Calculated properties

YTi4Cu3O12 (Im-3, No. 204), +1.6% [111] uniaxial strain; CHGNet 0.3.0 (machine-learned potential); volume per atom: 10.5 Å3/atom
ZrNbTi2O8 (C222, No. 21); MACE-MPA-0 (machine-learned potential); volume per atom: 13.1 Å3/atom
CrMn3O8 (C2/m, No. 12), +0.8% [001] uniaxial strain; MACE-MPA-0 (machine-learned potential); volume per atom: 9.8 Å3/atom
AlCu (R-3m, No. 166); EAM (force field) (remark: doubtful: it relaxed to a cell whose proportions differ from the given one's by over 8%); volume per atom: 14.4 Å3/atom [measured: AlCu (C2/m): volume = 14.03 Å³/atom (diffraction)]
FeNbO4 (F222, No. 22); PET-OMat-S (machine-learned potential); volume per atom: 12.9 Å3/atom [measured: FeNbO4 (P2/c): volume = 10.82 Å³/atom (diffraction)]
Hg2NI (R3m, No. 160), P = 2 GPa; PET-MAD-S 1.6 (machine-learned potential); volume per atom: 24.8 Å3/atom
cotunnite-type SrH2; vdW-DF-C09; volume per atom: 14.4 Å3/atom [measured: volume = 14.93 Å³/atom (293 K, diffraction)]
Bi (P4/nmm, No. 129), P = 3 GPa; DFT (LDA); volume per atom: 31.2 Å3/atom [measured: Bi (R-3m) at ambient pressure: volume = 34.99 Å³/atom (4 K, diffraction)]
tausonite (SrTiO3), +1.6% [111] uniaxial strain; DFT-PBE; volume per atom: 12.3 Å3/atom [measured: unstrained SrTiO3 (Pm-3m): volume = 11.91 Å³/atom (diffraction)]
α-CuInSe2, -2% [001] uniaxial strain; DFT-r2SCAN; volume per atom: 24.5 Å3/atom [measured: unstrained CuInSe2 (I-42d): volume = 24.30 Å³/atom (293 K, diffraction)]
1T-HfS2 (P-3m1), -3% biaxial strain in the (0001) plane; DFT (LDA); volume per atom: 19.6 Å3/atom
SiC (Pmma, No. 51); DFT-r2SCAN; volume per atom: 10.6 Å3/atom [measured: SiC (R3m): volume = 10.33 Å³/atom (diffraction)]
Al4PSb3 (P-4m2, No. 115); DFT-r2SCAN; volume per atom: 27.0 Å3/atom
YAlO3 (R-3c, No. 167); MACE-MPA-0 (machine-learned potential); volume per atom: 10.4 Å3/atom [measured: YAlO3 (P63/mmc): volume = 12.34 Å³/atom (diffraction)]
bcc In; LAK; volume per atom: 29.5 Å3/atom [measured: In (I4/mmm): volume = 26.14 Å³/atom (diffraction)]
tridymite-type AlPO4 (P63mc, No. 186), biaxially strained by +2.4% in the (0001) plane; DFT-PBE; volume per atom: 18.4 Å3/atom [measured: unstrained AlPO4 (P3121): volume = 12.89 Å³/atom (diffraction)]
CuAu-ordered AlGaN2 (P-4m2), -1% biaxial strain in the (001) plane; DFT (LDA); volume per atom: 10.8 Å3/atom
InAl3N4 (Cm), -1% uniaxial strain along [001]; PBE+D3(BJ); volume per atom: 11.6 Å3/atom
cubic Ti2C, biaxially strained by +0.5% in the (001) plane; GFN1-xTB (tight binding); volume per atom: 12.8 Å3/atom
NbMoN2 (P-3m1, No. 164), biaxially strained by +1% in the (11-20) plane; DFT-PBEsol; volume per atom: 10.3 Å3/atom
SnSb2O4 (R-3m, No. 166), P = 2 GPa; PBE+D3(BJ); volume per atom: 15.4 Å3/atom
ZnHgS2 (P-4m2, No. 115), +0.75% [100] uniaxial strain; DFT-PBEsol; volume per atom: 22.1 Å3/atom
ScTaSbP (P63mc, No. 186); DFT-PBEsol; volume per atom: 19.3 Å3/atom
tetrataenite (NiFe); EAM (force field); volume per atom: 10.3 Å3/atom [measured: volume = 11.49 Å³/atom (diffraction)]
Si7C6Ge (Imm2), +1.6% uniaxial strain along [001]; PET-OMat-S (machine-learned potential); volume per atom: 11.7 Å3/atom
V6GeAl (Pm-3, No. 200); DFT-PBEsol; volume per atom: 13.3 Å3/atom
Li2PdIn (F-43m, No. 216); MACE-MPA-0 (machine-learned potential); volume per atom: 16.6 Å3/atom
CoNi3Si8 (Cmmm, No. 65), +2% [001] uniaxial strain; DFT-PBE; volume per atom: 13.3 Å3/atom
fluorite RuO2, P = 6 GPa; LAK; volume per atom: 9.4 Å3/atom [measured: RuO2 (P42/mnm) at ambient pressure: volume = 10.45 Å³/atom (diffraction)]
WTi3 (P2/m); EAM (force field); volume per atom: 17.3 Å3/atom
Ga2Al5BN8 (P3m1); SevenNet-0 (machine-learned potential); volume per atom: 10.3 Å3/atom
Ru3Ir5 (Amm2), -1.2% biaxial strain in the (001) plane; DFT-PBEsol; volume per atom: 13.6 Å3/atom